ordered Ga$_{0.25}$Al$_{0.75}$P$_{0.25}$As$_{0.75}$ (#38), +3% biaxial strain parallel to (001) by DFT-r2SCAN (remark: without LO-TO splitting) => highest optical phonon frequency at Γ 394 1/cm
RbMgH2F (P4/mmm), +1.5% uniaxial strain along [110] by SOGGA11 (remark: without LO-TO splitting) => highest optical phonon frequency at Γ 803 1/cm
CaLa$_{2}$Au (#166) by DFT-PBEsol (remark: without LO-TO splitting) => highest optical phonon frequency at Γ 126 1/cm
YSH (#194), +2% biaxial strain parallel to (11$\bar{2}$0) by vdW-DF-cx (remark: without LO-TO splitting) => highest optical phonon frequency at Γ 1244 1/cm
Li$_{2}$GeSe$_{2}$Te (#44), -1.5% biaxial strain parallel to (001) by DFT-r2SCAN (remark: without LO-TO splitting) => highest optical phonon frequency at Γ 371 1/cm
C40 chromium disilicide (#180) by DFT-r2SCAN (remark: without LO-TO splitting) => highest optical phonon frequency at Γ 491 1/cm [expt.: highest zone-centre phonon = 456 cm⁻¹ (the highest Raman-active mode, at 295 K, by Raman spectroscopy, on a single crystal)]
Sc$_{3}$Y$_{2}$N$_{5}$ (#71) by DFT-PBEsol (remark: without LO-TO splitting) => highest optical phonon frequency at Γ 611 1/cm
zircon-type hafnium orthosilicate, +2% biaxial strain parallel to (001) by DFT-PBEsol (remark: without LO-TO splitting) => highest optical phonon frequency at Γ 982 1/cm [expt.: unstrained HfSiO4 (I41/amd): highest zone-centre phonon = 1018 cm⁻¹ (Raman spectroscopy)]
FePt$_{2}$Ni (#123) by optPBE-vdW (remark: without LO-TO splitting) => highest optical phonon frequency at Γ 216 1/cm
ordered ZnS$_{0.5}$Te$_{0.5}$ (#156), -2.4% biaxial strain parallel to (11$\bar{2}$0) by PET-OMat-S (machine-learned potential) (remark: without LO-TO splitting) => highest optical phonon frequency at Γ 323 1/cm
SnZnS$_{2}$ (#160), at 1 GPa by r2SCAN+rVV10 (remark: without LO-TO splitting) => highest optical phonon frequency at Γ 363 1/cm
rock-salt gallium(II) telluride (#225) by DFT-PBEsol (remark: without LO-TO splitting) => highest optical phonon frequency at Γ 90 1/cm [expt.: GaTe (monoclinic, C2/m): highest zone-centre phonon = 283.8 cm⁻¹ (angle-resolved polarized Raman)]
Cs$_{5}$AuI$_{4}$ (#139) by DFT-r2SCAN (remark: without LO-TO splitting) => highest optical phonon frequency at Γ 75 1/cm
TaVCN (#186) by MACE-MPA-0 (machine-learned potential) (remark: without LO-TO splitting) => highest optical phonon frequency at Γ 572 1/cm
Zr$_{3}$SeTe$_{5}$ (#156), +1.6% biaxial strain parallel to (0001) by r2SCAN+D3(BJ) (remark: without LO-TO splitting) => highest optical phonon frequency at Γ 225 1/cm
CsZnBiBr$_{6}$ (#149) by DFT-PBEsol (remark: without LO-TO splitting) => highest optical phonon frequency at Γ 171 1/cm
MnCoRhSn (#47) by DFT-PBEsol (remark: without LO-TO splitting) => highest optical phonon frequency at Γ 254 1/cm
MgGa$_{2}$SiAs$_{4}$ (#121) by DFT-PBEsol (remark: without LO-TO splitting) => highest optical phonon frequency at Γ 379 1/cm
AgNi (#221) by PET-OMat-S (machine-learned potential) (remark: without LO-TO splitting) => highest optical phonon frequency at Γ 210 1/cm
ordered In$_{2}$S$_{0.5}$Se$_{0.5}$ (#12), -1% biaxial strain parallel to (001) by DFT-HSE06 (remark: without LO-TO splitting) => highest optical phonon frequency at Γ 168 1/cm
ordered Mg$_{0.25}$Cd$_{0.25}$Hg$_{0.5}$Te (#121) by DFT-r2SCAN (remark: without LO-TO splitting) => highest optical phonon frequency at Γ 242 1/cm
L12 TiPd$_{3}$, +1% biaxial strain parallel to (001) by MEAM (force field) (remark: without LO-TO splitting) => highest optical phonon frequency at Γ 259 1/cm
YTi$_{2}$ (#166) by DFT-PBEsol (remark: without LO-TO splitting) => highest optical phonon frequency at Γ 262 1/cm
Zr$_{3}$C$_{2}$ (#164), +1.5% equibiaxial strain in (11$\bar{2}$0), other strain components zero by DFT-PBEsol (remark: without LO-TO splitting) => highest optical phonon frequency at Γ 563 1/cm